Computed values

We ran DFT-r2SCAN on Zr₂Al₄C₅ (R3̄m) and found that its mean density of states in a window of roughly ±0.4 eV centred on EF is 0.152 states/eV per atom. We ran DFT-HSE06 on K2MnSe2 (Ibam) (remark: not the ground state) and found that its volume is 31.2 A^3/atom. As measured, it has a volume of 30.44 Å³/atom (diffraction). We ran rVV10 on C₆H₄BCl₃N₂Se (C2/m) (4.5 GPa) and found that its hole effective mass (harmonic mean over directions) is 1.464 m_0. We ran PET-MAD-S 1.6 (machine-learned potential) on BaSrMg2Ag2 (Cmmm) and found that its enthalpy of formation is -0.22 eV/atom. We ran DFT-PBEsol on CuNi₄Pt₃ (I4/mmm) (10 GPa) (remark: doubtful) and found that its E_MCA (positive: easy axis, negative: easy plane) is 0.512 meV/atom and its MAE density (easy axis if positive) is 6.894 MJ/m³. We ran MS-PBEl on NbZrSe₃Te (Pm) (-3% equibiaxial strain in (001)) and found that its mean density of states in a window of roughly ±0.4 eV centred on EF is 0.470 states/eV per atom. We ran DFT-PBEsol on AuIrF₆ (R3̄) and found that its enthalpy of formation is -1.17 eV/atom. We ran PBEsol+U on MnNaPO₅ (P1̄) (under +4.5% shear between [001] and [010]) and found that its magnetization M is 0.00 μ_B/atom. We ran DFT-r2SCAN on TiCoCl₆ (R3̄) (lattice fixed to that of MnTiCl₆) and found that its threshold energy for strong absorption (10 per micrometer) is 2.080 eV, its reflectance (589 nm) is 27.31 %, its refractive index n (λ = 589 nm) is 3.094, its extinction coefficient k at 589 nm is 0.517, its refractive index n (λ = 193 nm) is 1.560 and its extinction coefficient k at 193 nm is 0.559. We ran r2SCAN+D3(BJ) on C₁₄H₈Se₂ (P2₁/c) (+2% equibiaxial strain in (100)) and found that its maximum distance from Se to its first-shell neighbors is 1.887 Å. When CoIr₂Ti₄ (R3̄m) is calculated with DFT-r2SCAN, the magnetization M is 0.15 μ_B/atom. When Cd₂Pb₃S₃Te₂ (R3m) (ε_[11̄00] = +1.5%, uniaxial) is calculated with DFT-r2SCAN, the average electron effective mass is 0.23 m_0.